[LDA] L10 CuPd: calculated E_g = 0.0 eV; vs experiment: CuPd (Pm-3m): band gap = 0 eV (metallic, no gap)
[PBE+D3] Al2InN3 (space group P3m1, No. 156): calculated E_g = 1.2 eV
[PBEsol] RuSbTa (space group F-43m, No. 216), in the unit cell of ZrRuSb: calculated E_g = 0.6 eV
[PBE] FLi (space group Fm-3m, No. 225): calculated E_g = 8.8 eV; vs experiment: band gap = 14.2 eV (single crystal, direct)